| Crystal | Symmetry | System | observed | Method | Remark | Result |
|---|---|---|---|---|---|---|
| NiCu5 | C2/m | (010) surface, 7.5 Å film | - | EAM (force field) | - | surface energy 2.29 J/m² |
| monoclinic ordered Sc0.5In0.5N | Cm | - | - | DFT-r2SCAN | - | formation energy -1.06 eV per atom |
| monoclinic Sc3InGa2N6 | Cm | mercury-on-indium substitution (HgIn), substitution level 1/4 | - | MACE-MPA-0 (machine-learned potential) | - | substitution energy 2.11 eV |
| BeGeAsP | I212121 | - | - | PET-MAD-S 1.6 (machine-learned potential) | - | bulk modulus 76 GPa |
| orthorhombic WGeSi | Amm2 | neutral tungsten-on-germanium antisite (WGe) (next to 2 Ge, 3 Si and 5 W), pure-element reservoirs, 24-atom supercell | - | DFT-PBEsol | - | formation energy 2.60 eV |
| hexagonal ordered NbS0.5Se1.5 | P-6m2 | neutral sulfur-on-selenium antisite (SSe) (site 1 of 3), 36-atom host supercell | - | DFT-r2SCAN | doubtful | density of states within about 0.4 eV of the Fermi level 0.692 states/eV per atom |
| rhombohedral Ga6BiPO14 | R3m | - | - | DFT-PBE | - | density 5.484 g/cm³; mean distance to the nearest neighbour 1.829 Å; lattice constant a 8.300 Å; lattice constant c 13.43 Å; mean distance from P to its 4 nearest neighbours 1.558 Å; mean distance from Bi to its 4 nearest neighbours 2.005 Å |
| InGaAl2O6 | Cm | - | - | PW91 | doubtful: the cell and its end members may not have kept one structure | energy of mixing from GaAlO3 and InAlO3 in the Cm structure -20.13 meV/atom |
| Ti3Co2NiSi3 | Amm2 | (110) surface, 5.2 Å film | - | MACE-MPA-0 (machine-learned potential) | - | surface energy 2.55 J/m² |
| rutile hafnium(IV) oxide (001) surface | - | 4.8-Å-thick slab | - | DFT-PBE | - | surface energy 2.39 J/m² |
| ferroelectric lithium metaniobate | R3c | - | shear modulus = 66.2 GPa (trigonal, single crystal, 293 K, Hill average of single-crystal constants, adiabatic, resonance), Young's modulus = 170 GPa, C11 = 201.56 GPa (single crystal, constant electric field, ultrasonic), C12 = 54.7 GPa (trigonal ferroelectric, point group 3m, single crystal, 298 K, impedance spectroscopy resonance), C13 = 75 GPa (trigonal, single crystal, 293 K, ultrasonic), C33 = 245 GPa (single crystal, constant field) | PET-MAD-S 1.6 (machine-learned potential) | - | shear modulus (Hill average) 62.71 GPa; Young's modulus (Hill average) 157.7 GPa; elastic constant C11 193.7 GPa; elastic constant C12 55.62 GPa; elastic constant C13 63.36 GPa; elastic constant C33 224.3 GPa |
| hexagonal CoCu | P-6m2 | - | - | vdW-DF-cx | doubtful: it includes the strain energy of another functional's geometry | formation energy 0.18 eV per atom |
| orthorhombic CuSn4 (110) surface | Ccce | 11.1-Å-thick slab | - | DFT-PBEsol | - | surface energy 0.57 J/m² |
| MoSi2-type Hf2Cu (001) surface | I4/mmm | 22.0-Å-thick slab | - | DFT-r2SCAN | - | density of states within about 0.2 eV of the Fermi level 1.040 states/eV per atom |
| rhombohedral PdAu | R-3m | - | - | DFT (LDA) | - | mean Fermi velocity 5.076 10⁵ m/s |
| orthorhombic ordered Hf0.5Zr0.5O2 (100) surface | Pmmn | 5.3-Å-thick slab | - | DFT (LDA) | - | surface energy 2.05 J/m² |
| monoclinic Ag5PS4ICl | Pm | - | - | HSE06@PBE | - | computed band gap 2.32 eV |
| rhombohedral SrZrBi2 (11-20) surface | R-3m | 4.3-Å-thick slab | - | optB88-vdW | - | ionization energy 4.35 eV |
| rhombohedral ordered Ga0.5Al0.5P (11-20) surface | R3m | 3.9-Å-thick slab | - | PBE+D3(BJ) | - | ionization energy 5.85 eV |
| anti-CdI2-type dititanium monoxide (10-10) surface | P-3m1 | 7.7-Å-thick slab | - | DFT (LDA) | - | surface energy 3.08 J/m² |
| Cu3Ti-type Cu3Sn (100) surface | - | 4.3-Å-thick slab | - | DFT-PBEsol | - | surface energy 1.09 J/m² |
| trigonal palladium thiophosphate | P-3m1 | neutral sulfur-on-palladium antisite (SPd), 26-atom host supercell | undoped Pd3P2S8 (trigonal, P-3m1): optical gap = 2.2 eV (approximate) | HSE06@PBE | - | computed widest gap near the Fermi level 2.487 eV; computed gap between filled and empty levels 2.487 eV |
| tetragonal Mg3H2Cl4 | I4/mmm | - | - | PET-OMat-S (machine-learned potential) | - | bulk modulus 25 GPa |
| orthorhombic WVS3Te | Pmn2_1 | sheet, 1 layer thick | - | PET-OMat-S (machine-learned potential) | doubtful: it includes the strain energy of another functional's geometry | formation energy -0.68 eV per atom |
| rhombohedral ordered HgS0.2Se0.8 | R3m | - | - | Stillinger-Weber (force field) | - | bulk modulus 55 GPa |
| orthorhombic BAl2P2As (100) surface | Imm2 | 9.2-Å-thick slab | - | PBE0@PBE | - | computed smallest direct gap 2.496 eV |
| monoclinic ordered GaTe0.25Se0.75 | P2/m | - | - | DFT (LDA) | - | hole mass (harmonic mean over directions) 0.185 m_e |
| monoclinic ordered In0.75Ga0.25Se | Cm | sheet, 1 layer thick | - | HSE06@PBE | doubtful | ionization energy 6.45 eV |
| rhombohedral ordered AlP0.2As0.8 | R3m | - | - | PBE+D3 | - | hole mass (harmonic mean over directions) 0.273 m_e |
| trigonal In3P2As | P3m1 | neutral indium-site vacancy (VIn) (next to 3 As and 1 P), pure-element reservoirs, 24-atom supercell | - | RPBE | doubtful: it includes the strain energy of another functional's geometry | formation energy 2.09 eV |
| monoclinic ordered AlAs0.875Sb0.125 | C2 | tin-on-aluminum substitution (SnAl) (site 2 of 4), substitution level 1/16 | - | DFT-r2SCAN | - | substitution energy 1.97 eV |
| alpha-TiNI | Pmmn | sheet, 2 layers | - | PBE+D3(BJ) | doubtful: the k-mesh, or the interpolation on it, may be too coarse | work function 5.29 eV |